How well do first-principles methods describe C11H12O5N2 (P1)?

Volume
- calculated, r2SCAN+rVV10: 9.1 Å³/atom
- measured: 9.59 Å³/atom (150 K, diffraction)